Calculated properties

GeO6Si2 [C222], under uniaxial strain of +0.5% in the [100] direction / DFT (r2SCAN) / calculated minimum direct band gap 5.485 eV
InMg4NbO8 [I-4] / SevenNet-l3i5 (machine-learned potential) / ΔHf -2.35 eV atom⁻¹
AlGa2N3 [Imm2] / DFT-PBEsol / hole effective mass (harmonic mean over directions) 0.466 m_e
vacancy-ordered double perovskite cesium hexaiodohafnate / PET-OMAD-S (machine-learned potential) (remark: without LO-TO splitting) / maximum zone-center phonon frequency (no LO-TO splitting) 151 cm⁻¹
copper(I) gallium oxide [R3m] / PBEsol+D3 (remark: doubtful: it includes the strain energy of another functional's geometry) / ΔHf -1.07 eV atom⁻¹
CdMgO4Zn2 [Amm2] / PBEsol+D3(BJ) / CBM effective mass 0.17 m_e
Fe3Ge8Mn [C222], under uniaxial strain of +2% in the [010] direction / DFT (LDA) / calculated bandgap 0.00 eV
Ag3NaS2 [Fd-3m] / HSE06@PBE / calculated bandgap 2.10 eV
Al2BaO6Ti [R32] / DFT-PBEsol / CBM effective mass 1.01 m_e
BGaP2 [P3m1], under uniaxial strain of +2% in the [0001] direction / PET-MAD-S 1.6 (machine-learned potential) / volume 15.9 Å³ per atom
Cu3Ni [R-3m], (0001)-plane biaxial strain: -2% / DFT-PBEsol / ε⊥ (normal to the (0001) plane) 1.409 %
GeMgO4Zn [I2_12_12_1] / DFT-PBE / CBM effective mass 0.31 m_e
Si5Sn [P3m1], (0001)-plane biaxial strain: -1% / DFT-PBE / calculated bandgap 0.00 eV
FeMnNi5Pd [P4/mmm], +1.6% biaxial strain in (100), no Poisson relaxation / DFT-PBEsol / magnetic moment 1.23 μ_B/atom
cubic germanium(II) selenide / DFT (r2SCAN) / polycrystalline longitudinal sound velocity 4.754 km/s / aggregate shear-wave velocity VS 2.926 km/s / Debye temperature (elastic) 342.2 K
Na4O5Te [P-1], (100)-plane biaxial strain: -1.2% / DFT-PBE / volume 12.6 Å³ per atom; vs measured: unstrained Na4O5Te (P-1): volume 11.88 Å³/atom (diffraction)
α-PbO2-type silicon(IV) oxide / r2SCAN0 / calculated minimum direct band gap 8.688 eV; vs measured: SiO2 (P42/mnm): optical gap 8.75 eV (single crystal, 290 K, optical absorption threshold)
zinc silicon nitride [R3m] / CHGNet 0.3.0+D3(BJ) (machine-learned potential) / volume 10.5 Å³ per atom
Mg3ZnO4 [Cmmm], -2.4% uniaxial strain along [010], other dimensions held / LAK / CBM effective mass 0.33 m_e
Eu2Ge2MnO7 [P-42_1m] / PBE+U / volume 15.8 Å³ per atom
MgHg2N2 [I4/mcm] / DFT-PBE / D_calc 8.583 g/cm³ / mean nearest-neighbour distance 2.326 Å / cell parameter a 7.400 Å / minimum distance from Hg to any other atom 2.109 Å
Cd3Se2Te2Zn [Cm], -3% [001] uniaxial strain, lateral dimensions fixed / DFT-PBE / hole effective mass (harmonic mean over directions) 0.210 m_e / strain-induced change in total energy 6.570 meV atom⁻¹ / axial stress under uniaxial loading (tensile positive) -2.082 GPa
wurtzite indium monophosphide / DFT-PBEsol / wavenumber of the lowest-lying optical phonon at the Brillouin zone centre (negative if imaginary) 49.85 cm⁻¹
S3SeSnZr [P3m1], in the WSnS3Se lattice / hybrid DFT (HSE06) (remark: doubtful: the step to a band edge, which was taken from another method's bands, may not hold here) / calculated bandgap 0.41 eV
ordered In0.5Ga1.5O3 [Cm] / DFT-PBEsol / ΔHf -1.77 eV atom⁻¹
CoFe [R-3m] / DFT-PBE / magnetic moment 2.09 μ_B/atom; vs measured: CoFe (Pm-3m): saturation moment per atom 2.5 μB (0 K)
SSe2Sn3 [Immm] / DFT-PBEsol / ΔHf -0.44 eV atom⁻¹
GaMgOs2Zn4 [R-3m] / DFT-PBE / ΔHf 0.21 eV atom⁻¹
CaF2 [Fm-3m], at 2.5 GPa / GLLB-SC / CBM effective mass 0.62 m_e
Au2Ti [I4/mmm], in the ScAu2 lattice / DFT-PBEsol / mean nearest-neighbour distance 2.864 Å / average Ti-site bond length (10 nearest neighbors) 2.874 Å
F2OSn2 [C2/m] / rev-vdW-DF2 / volume 18.7 Å³ per atom; vs measured: volume 18.87 Å³/atom (diffraction)
ordered Ge0.5Si2.5N4 [I-4], (110)-plane biaxial strain: -1% / DFT-PBEsol / volume 9.7 Å³ per atom